Calculated properties

Q: What does GGA-PBEsol give for orthorhombic Ag₈CuNi (Cmmm) (remark: without LO-TO splitting)?
A: The top zone-centre optical mode is 211 cm^-1.

Q: What does N12-SX give for hexagonal NbNiSn (P6₃/mmc)?
A: The calculated energy band gap is 0.0 eV.

Q: What does GGA-PBEsol give for rhombohedral Sr₂AuAl (R3m)?
A: The DOS near EF (about ±0.2 eV) is 0.853 states/eV per atom, the ⟨vF⟩ is 3.507 10⁵ m/s, the Hill-averaged shear modulus GH is 9.54 GPa, the polycrystalline Young's modulus (Hill) is 25.06 GPa, the elastic modulus C11 is 55.01 GPa and the elastic modulus C12 is 22.03 GPa.

Q: What does DD-r2SCANH give for triclinic CsVOBrCl₃ (P1)?
A: The calculated energy band gap is 3.6 eV.

Task: estimate the r2SCAN meta-GGA result for monoclinic In₅PAs₂Sb₂ (C2/m) (+4.5% shear deformation between [001] and [010]).
Answer: lowest optical phonon frequency at Γ (imaginary shown as negative) 29.49 cm^-1

Task: estimate the evGW0@PBEsol result for Cu3TaS3Te (R3m) (+1.12% shear strain between [0001] and [1-100]) (remark: doubtful: the step to a band edge, which was taken from another method's bands, may not hold here).
Answer: calculated energy band gap 2.7 eV

Q: What does HSE06+BSE give for monoclinic CsO₃Cl (P2₁/m)?
A: The binding energy of the first direct exciton is 3.557 eV, the energy of the first bright exciton is 4.485 eV and the n at 589 nm including e–h interaction is 1.607.
In experiments on CsO3Cl (R3m), the refractive index is 1.587 (powder, at 589 nm, in the basal plane, grain immersion in white light).

Task: estimate the GGA-PBEsol result for Na2ScSbSe4 (P2/m).
Answer: Hill-averaged shear modulus GH 26.11 GPa, polycrystalline Young's modulus (Hill) 64.99 GPa, isotropic Poisson ratio (VRH) 0.245, longitudinal acoustic velocity (polycrystalline average) 4.106 km/s and shear sound speed (polycrystalline) 2.387 km/s

Q: What does r2SCAN meta-GGA give for orthorhombic NbRhCo₂Ni₂ (Imm2)?
A: The DOS near EF (about ±0.4 eV) is 0.940 states/eV per atom, the spin polarization near EF is -50.51 %, the highest Gamma-point phonon wavenumber of the calculated cell is 401.8 cm^-1, the maximum local spin moment is 1.769 μB and the mixing enthalpy with respect to F-43m NbRhNi₄ and F-43m NbRhCo₄ is 24.26 meV atom⁻¹.

Task: estimate the PET-MAD-S 1.6 (machine-learned potential) result for TiZrSn2Bi2 (P4mm).
Answer: K0 83 GPa

Task: estimate the PET-OMAD-S (machine-learned potential) result for tetragonal HfZr₃Ge₄Sb₄ (I4mm).
Answer: cell volume per atom 20 A^3/atom

Task: estimate the HSE06 hybrid DFT result for Cu5Mg (R32).
Answer: E_f 0.0 eV atom⁻¹

Task: estimate the HSE06 hybrid DFT result for orthorhombic YMoN₃ (Ama2) (remark: without LO-TO splitting).
Answer: top zone-centre optical mode 966 cm^-1

Q: What does GGA-PBEsol give for wurtzite InP (P6₃mc) (+3% shear deformation between [11-20] and [0001])?
A: The lowest optical phonon frequency at Γ (imaginary shown as negative) is 50.12 cm^-1.

Q: What does PET-OMAD-S (machine-learned potential) give for wurtzite BN?
A: The elastic modulus C44 is 313.8 GPa, the highest Gamma-point phonon wavenumber of the calculated cell is 1132 cm^-1, the isotropic Poisson ratio (VRH) is 0.128, the longitudinal acoustic velocity (polycrystalline average) is 15.54 km/s, the shear sound speed (polycrystalline) is 10.14 km/s and the ΘD (elastic) is 1835 K.
Experimentally, it has a longitudinal speed of sound of 16000 m/s (wurtzite, orientational average, inelastic X-ray scattering), a transverse speed of sound of 11450 m/s, or 11.45 km/s (wurtzite, orientational average, inelastic X-ray scattering) and a Debye temperature of 1460 K (w-BN (wurtzite)). Experimentally, BN (cubic, F-43m) has a Poisson's ratio of 0.15.

Q: What does r2SCAN+SOC give for rhombohedral La₃Se₂SF₃ (R32)?
A: The cell volume per atom is 21 A^3/atom.

Task: estimate the GGA-PBEsol result for triclinic Cs₂Sb₂SeTe₃ (P1).
Answer: calculated energy band gap 1.1 eV

Task: estimate the r2SCAN meta-GGA result for γ-MoC.
Answer: K0 362 GPa

Q: What does GGA-PBEsol give for triclinic BiTeS (P1) (remark: doubtful)?
A: The direction-averaged optical dielectric constant is 19.23 and the static refractive index n(0) averaged over directions is 4.385.

Q: What does r2SCAN+D3(BJ)-ATM give for monoclinic KNa₂POS₃ (Cm) ((001) in-plane biaxial strain of +3%)?
A: The calculated energy band gap is 3.6 eV.

Task: estimate the MS-B86bl result for tetragonal CaZr₂Pt₂ (I4/mmm).
Answer: calculated energy band gap 0.0 eV

Q: What does mBJ give for Al2S2Se (Imm2)?
A: The calculated lowest direct band-gap energy E_dir is 2.167 eV.

Q: What does MACE-MPA-0 (machine-learned potential) give for hexagonal LiHfNO (P-6m2)?
A: The Hill-averaged shear modulus GH is 70.14 GPa, the polycrystalline Young's modulus (Hill) is 184.0 GPa, the elastic modulus C11 is 221.3 GPa, the elastic modulus C12 is 158.6 GPa, the elastic modulus C13 is 77.79 GPa and the elastic modulus C33 is 406.5 GPa.

Task: estimate the r2SCAN+D3(BJ) result for SbAsTeSe2 (Cm).
Answer: calculated energy band gap 0.5 eV

Q: What does AM05 give for MnPt2 (Immm) (remark: not the ground state)?
A: The DOS near EF (about ±0.2 eV) is 1.159 states/eV per atom, the ⟨vF⟩ is 3.366 10⁵ m/s, the spin polarization near EF is 41.51 % and the maximum local spin moment is 3.479 μB.

Q: What does r2SCAN meta-GGA give for Mg2BeHgZn2Te6 (C2) (+6.75% shear strain between [100] and [010])?
A: The static εr is 11.

Q: What does HLE17 give for TiNH (F-43m) (+3% shear strain between [001] and [110])?
A: The calculated energy band gap is 0.7 eV.

Q: What does SevenNet-0 (machine-learned potential) give for YNi2Ge (P63/mmc)?
A: The lowest optical phonon frequency at Γ (imaginary shown as negative) is 78.94 cm^-1.

Task: estimate the HSE06 hybrid DFT result for Sr4GeS5 (I4) (at 4 GPa).
Answer: volume strain εV -6.885 %

Task: estimate the HSE06 hybrid DFT result for MgV2Rh3 (P4/mmm).
Answer: E_f -0.5 eV atom⁻¹

Task: estimate the GW (G0W0 from r2SCAN) result for monoclinic CaZnP (C2/m) (+3% [010] uniaxial strain, lateral dimensions fixed).
Answer: calculated lowest direct band-gap energy E_dir 1.471 eV

Task: estimate the GGA-PBEsol result for rhombohedral Sm₆IrO₁₂ (R-3) (remark: doubtful).
Answer: calculated energy band gap 0.0 eV